Calculated properties

Cs2RuOs(CN)6 [Fm-3m], (110) surface / r2SCAN+rVV10 / ionization potential (IP) 5.56 eV
As1 Cs1 Sn1 [P6$_3$mc] / r2SCAN / formation enthalpy -0.48 eV per atom
Na3AgCu4O8 [C2/m], temperature: 300 / r2SCAN+U / lattice thermal conductivity along the c axis at 300 K (BTE, r2SCAN+U) 2.41 W m-1 K-1
Cu1 O1 [Pbcm] / r2SCAN+U / volume per atom 10.1 Å3/atom [experiment: Cu1 O1 (C2/c): volume = 10.13 Å³/atom (diffraction)]